Computed values

C1 Mo1 N1 Nb1 (R3m), P = 2.5 GPa; GGA-PBEsol (remark: without LO-TO splitting); highest phonon wavenumber at q = 0 (without LO–TO splitting) 721 cm-1
Ir5 Mo1 (Cmmm), P = 4 GPa; r²SCAN; unit-cell parameter a 3.845 Å; b-axis lattice constant 11.49 Å; unit cell dimension c 3.860 Å; ρ 20.58 g/cm³; mean distance to the closest neighbouring atom 2.681 Å; minimum distance from Ir to its nearest neighbors 2.666 Å
Ta1 Zn1 Zr1 (Imma); r²SCAN+SOC; ΔH$_{f}$ -0.07 eV per atom
Ba1 Ga1 Hg1 Zn2 (Imm2), P = 2 GPa; GGA-PBEsol (remark: without LO-TO splitting); highest phonon wavenumber at q = 0 (without LO–TO splitting) 186 cm-1
layered hexagonal MgMoN$_{2}$; PET-OMat-S (machine-learned potential); lowest zone-centre optic mode frequency (negative when imaginary) 113.6 cm-1; isotropic average of the lattice thermal conductivity tensor at 300 K 51.23 W/(m K); κ$_{lat}$ ⊥ c at 300 K 63.76 W/(m K); lattice thermal conductivity in the c direction at 300 K 26.16 W/(m K); average lattice thermal conductivity of the isotopically pure crystal at 300 K 61.64 W/(m K)
LuSi2TaO8 (I-4m2); SG4; direction-averaged hole mass m$_{h}$ (harmonic mean) 5.709 m_0
Au2 F8 Mg1 (C2/m); r²SCAN+D3(BJ); ΔH$_{f}$ -1.89 eV per atom
Pd2CuZn (C2/m); r²SCAN; DOS within ~0.2 eV of E$_{F}$ 0.387 states/eV per atom; mean magnitude of the group velocity on the Fermi surface 7.432 10⁵ m/s
ordered Mg$_{0.25}$Zn$_{0.75}$S (P$\bar{4}$3m), (001) in-plane biaxial strain of -4.5%; GW (G₀W₀@r²SCAN); calculated lowest direct bandgap 3.932 eV; vs expt.: Mg0.25Zn0.75S (alloy, P63mc): band gap = 3.95 eV (film, 300 K, optical transmission)
Ag1 Au1 Eu2 Mg4 (Amm2); HSE; cell volume per atom 26.2 Å³/atom
NaCl-type TlBr; HSE; cell volume per atom 38.6 Å³/atom; vs expt.: TlBr (Pm-3m): volume = 31.52 Å³/atom (diffraction)
Au2 Cu1 Sb1 Se4 (I$\bar{4}$2m), P = 2 GPa; MACE-MPA-0 (machine-learned potential); cell volume per atom 25.4 Å³/atom
Ir5 Pt1 (Cmmm); HSE (remark: without LO-TO splitting); highest phonon wavenumber at q = 0 (without LO–TO splitting) 207 cm-1
ordered Ba$_{0.5}$Sr$_{0.5}$Au$_{2}$ (P6/mmm); GGA-PBEsol; ρλ along the c-axis 38.70 10⁻¹⁶ Ω m²
ordered Mg$_{0.4}$Cd$_{0.6}$Se (I$\bar{4}$m2), (001) biaxial strain, ε$_{∥}$ = +1%, ε$_{⊥}$ = 0; HSE; calculated lowest direct bandgap 2.180 eV
ordered Ga$_{0.5}$Al$_{0.5}$As$_{0.75}$Sb$_{0.25}$ (C2); r²SCAN+D3(BJ) (remark: doubtful: it includes the strain energy of another functional's geometry); ΔH$_{f}$ -0.42 eV per atom